PBE0 gives molybdenum trifluoride (R3̄c) (remark: not the ground state) a calculated VBM–CBM gap of 4.1 eV.

r2SCAN gives ordered Hf₀.₅Zr₀.₅O₂ (P4̄m2) (+1.5% shear strain between [001] and [110]) a calculated VBM–CBM gap of 4.8 eV.

LDA gives MgCd3S2Se2 (R3m) (-1% biaxial strain in the (0001) plane) a calculated VBM–CBM gap of 0.0 eV.

TASK predicts that Ga₂MgN₄Pb (Pmm2) has a calculated VBM–CBM gap of 0.7 eV.

HSE12s gives CsCl-type cobalt monosilicide (Pm3̄m) (+0.5% uniaxial strain along [001]) a calculated VBM–CBM gap of 0.0 eV.

HSEsol gives Pt3Pd3Ag3In2Ga (Cmm2) a calculated VBM–CBM gap of 0.0 eV.

HISS gives Po₂Rb₃SeTaTe (Cm) a calculated VBM–CBM gap of 2.2 eV.

HISS gives Ag₂Cl₆InNa (R3) (-4.5% biaxial strain in the (0001) plane, other dimensions held) a calculated VBM–CBM gap of 4.2 eV.

GW (G₀W₀@r2SCAN) gives ordered SbTeI₀.₇₅Cl₀.₂₅ (Cm) a calculated VBM–CBM gap of 1.2 eV.

HSE06 predicts that CaLuLiS3 (C2/m) has a calculated VBM–CBM gap of 2.5 eV.

HSE06 predicts that tripotassium vanadate (I4̄2m) (+2% biaxial strain in the (001) plane) has a calculated VBM–CBM gap of 5.2 eV.

HISS predicts that BaBeCaSb₂ (Cmc2₁) (-1.6% biaxial strain in the (100) plane) has a calculated VBM–CBM gap of 0.7 eV.

GW (G₀W₀@r2SCAN) predicts that delafossite AgInO2 (R-3m) (+1.2% uniaxial strain along [1-100]) has a calculated VBM–CBM gap of 1.7 eV. Experiment gives unstrained AgInO2 (α, delafossite, R-3m) a band gap of 1.9 eV.

HSE06 gives wurtzite ZnS (P63mc) a calculated VBM–CBM gap of 3.3 eV. Experimentally, it has a band gap of 3.91 eV (2H, 2 K, gap at Gamma).

HSE06 gives AgAl₂Cu₃Ni (Cm) a calculated VBM–CBM gap of 0.0 eV.

PBEsol+U predicts that alpha-ThSi2-type lanthanum disilicide has a calculated VBM–CBM gap of 0.0 eV. Measurements on LaSi2 (I41/amd) find a band gap of 0 eV (tetragonal, a metal, no gap).

DSH predicts that GeCl2 (Pnma) has a calculated VBM–CBM gap of 3.4 eV.

HSE06 gives Cd₄P₂RbSb (R3̄m) a calculated VBM–CBM gap of 0.3 eV.

HSE12s gives Mo (Im-3m) (+1.5% uniaxial strain along [001]) a calculated VBM–CBM gap of 0.0 eV. In experiments on unstrained Mo (Im-3m), the band gap is 0 eV (a metal, no gap).

LDA predicts that ordered Sc₀.₂₅Ga₀.₂₅Al₀.₅N (P4mm) (at 6 GPa) has a calculated VBM–CBM gap of 0.6 eV.

PBEsol predicts that copper(I) tetracyanoborate (P4̄3m) (-1.2% biaxial strain in the (111) plane) has a calculated VBM–CBM gap of 3.3 eV.

N12-SX predicts that Y2O2BrI (P4mm) (+2.25% shear strain between [110] and [001]) has a calculated VBM–CBM gap of 4.6 eV.

PBEsol+SOC predicts that calcium disulfide (I4/mcm) has a calculated VBM–CBM gap of 1.0 eV.

HSE06 gives CuKMgS₂ (P2/c) (+4.5% shear strain between [001] and [010]) a calculated VBM–CBM gap of 3.6 eV.

PBE0 gives Br₄Li₂Mg (Cmmm) (+2.25% shear strain between [100] and [001]) a calculated VBM–CBM gap of 6.5 eV.

HISS gives Se₂Sn₃ (I4/mmm) a calculated VBM–CBM gap of 0.0 eV.

DD-RSH-CAM predicts that Na2LiAg3C6 (R32) (+0.75% uniaxial strain along [11-20]) has a calculated VBM–CBM gap of 4.4 eV.

HSE06 predicts that tin monotelluride (R3̄m) (on the lattice of PtTe) has a calculated VBM–CBM gap of 0.0 eV. In the lab, unstrained SnTe (phase not stated) shows a band gap of 0.3 eV (4.2 K, direct, band order inverted at L).

HSE06 gives Br₂ClIn₂Rb (I4/mmm) a calculated VBM–CBM gap of 2.5 eV.

PBE0 gives ordered In₁.₅Ga₀.₅S₃ (R3) a calculated VBM–CBM gap of 2.1 eV.

DD-RSH-CAM predicts that AsMgSe₃ (R3̄) has a calculated VBM–CBM gap of 2.8 eV.

HSE06 gives aluminum orthovanadate (Cmcm) a calculated VBM–CBM gap of 4.7 eV.